monoclinic Lu3Ru2Zn4 [C2/m], fixed La3Ru2Zn4 cell; DFT-r2SCAN; mean distance to the closest neighbouring atom 2.654 angstrom; average first-shell bond length around the Lu site 3.211 angstrom
triclinic C12H12Br4CuN2 [P-1], under an applied pressure of 2 GPa; PBEsol+DMFT; highest long-lived on-site d-electron moment in the paramagnetic (PM) phase 0.207 μ_B; largest instantaneous d-electron local moment 0.552 μ_B
tetragonal Hg2Cd2S3Te [P4mm]; MACE-MPA-0 (machine-learned potential); mean atomic volume 25 Å³ per atom
Sr2TiIrO6 [C2/m], on the lattice of Sr2HfIrO6; DFT-PBEsol; B_0 137 GPa
trigonal FrKNaSb [P-3m1]; PET-MAD-S 1.6+D3(BJ) (machine-learned potential); Hill-averaged shear modulus G_H 9.76 GPa; VRH Young's modulus 22.75 GPa; elastic stiffness c11 28.39 GPa; elastic stiffness c12 7.28 GPa; elastic stiffness c13 2.75 GPa; elastic stiffness c33 21.55 GPa
MoRu5CoAl5 [I-4m2]; DFT-PBEsol; frequency of the lowest Γ-point optical mode (negative values denote imaginary frequencies) 123.1 1/cm
Pt5GaAs [P4/mmm]; TPSS; E_form -0.3 eV/atom
orthorhombic TiSnTe4 [Cmc2_1]; r2SCAN+rVV10; mass per unit volume 6.156 g/cm^3; mean distance to the closest neighbouring atom 2.804 angstrom; a-axis length 3.980 angstrom; b 16.27 angstrom; c-axis lattice parameter 11.28 angstrom; mean Ti-site bond distance (CN = 8) 2.922 angstrom
rhombohedral Ca2BiSbO6 [R-3]; B3PW91; computed bandgap energy 4.1 eV
monoclinic Fr3CuAg2Bi2 [C2/m]; DFT-HSE06; mean Bi-site bond distance (CN = 3) 2.731 angstrom
C9H7P3 [P-1]; SCAN+rVV10; computed minimum direct band gap 1.468 eV
orthorhombic PbSi5 [Fmm2]; DFT-r2SCAN; mean atomic volume 24 Å³ per atom
Sc3CoPt2 [P4/mmm]; PBEsol+SOC; N(E) within ~0.2 eV of E_F 0.598 states/eV per atom; maximum local spin moment 0.583 μ_B; largest orbital moment magnitude on any atom 0.039 μ_B
rhombohedral Sc2Fe17 [R-3m]; DFT-PBEsol; N(E) within ~0.4 eV of E_F 1.260 states/eV per atom; spin polarization around the Fermi energy 5.93 %; maximum local spin moment 2.363 μ_B
Hf2IrGe2 [P4/mbm], on the lattice of Ta2IrGe2; DFT-r2SCAN; computed bandgap energy 0.0 eV
Fe3CoN4 [P-43m], +0.5% biaxial strain in the (001) plane; LAK; N(E) within ~0.2 eV of E_F 0.370 states/eV per atom
triclinic C14H10N4O4 [P-1]; r2SCAN+rVV10; mean atomic volume 10 Å³ per atom [experiment: volume = 10.53 Å³/atom (298 K, diffraction)]
tetragonal NbRu5Al4 [P4/mmm]; LAK; E_form -0.7 eV/atom
monoclinic Hg2Mg2S3Te [Cm]; DFT-r2SCAN; mass per unit volume 5.238 g/cm^3; mean distance to the closest neighbouring atom 2.514 angstrom; a-axis length 13.88 angstrom; b 4.251 angstrom; c-axis lattice parameter 7.362 angstrom; interaxial angle β in the conventional cell 100.4 °
SiCl2F3I [Cmce], at 1 GPa; rVV10 (remark: without LO-TO splitting); ω_max(Γ) 962 1/cm
hexagonal U2Co3Al [P6_3/mmc]; DFT-PBEsol; N(E) within ~0.4 eV of E_F 1.592 states/eV per atom
orthorhombic CoNiCu3 [Imm2]; SevenNet-l3i5 (machine-learned potential); B_0 199 GPa
monoclinic C6H6O4 [P2_1]; EV93 (remark: doubtful); directionally averaged hole effective mass (harmonic mean) 5.355 mₑ
Mn2FeZnC [P4/mmm]; SCAN; magnetic moment 1.7 Bohr magnetons per atom